1. AuGeSb in P3m1: HSE06 mean atomic volume 21.8 Å³ per atom
2. Ba3Sn2O7 in Cmmm, (001) biaxial strain, ε = -1%: rigid-ion Morse (force field) mean atomic volume 14.8 Å³ per atom
3. ScZrGa in I4mm: r2SCAN mean atomic volume 20.6 Å³ per atom
4. Rb2CaCl2I2 in I4/mmm, (001) biaxial strain, ε = +1%: PBEsol mean atomic volume 37.6 Å³ per atom
5. SrLaIr2P2 in P-3m1: vdW-DF3-opt2 mean atomic volume 21.1 Å³ per atom
6. WMoS4 in P-6m2, -3% uniaxial strain along [11-20]: GFN1-xTB (tight binding) (remark: doubtful: it relaxed to a cell whose proportions differ from the given one's by over 8%) mean atomic volume 17.0 Å³ per atom
7. Pt2Si in Fm-3m: MACE-MPA-0 (machine-learned potential) mean atomic volume 15.6 Å³ per atom [experiment: Pt2Si (I4/mmm): volume = 15.49 Å³/atom (diffraction)]
8. GaAl2N3 in I4/mmm, at 5 GPa: r2SCANh mean atomic volume 8.4 Å³ per atom
9. MnCuP4 in P2/m: HSE06 mean atomic volume 13.5 Å³ per atom
10. LiMg3Sc4Pt4 in P-1: r2SCAN mean atomic volume 18.2 Å³ per atom
11. Sr2ScAg3 in P4/mmm: HSE06 mean atomic volume 26.7 Å³ per atom
12. NaAlSnSe4 in I-4: LDA mean atomic volume 27.3 Å³ per atom
13. Sc3Ru2Ni in P4/mmm: LDA mean atomic volume 15.2 Å³ per atom
14. NiBiSe in Pmn21: rVV10 mean atomic volume 22.0 Å³ per atom
15. Ta2NbRh9 in P-3m1: HSE06 mean atomic volume 14.2 Å³ per atom
16. ScHf3N4 in Pm-3m: PBEsol mean atomic volume 11.3 Å³ per atom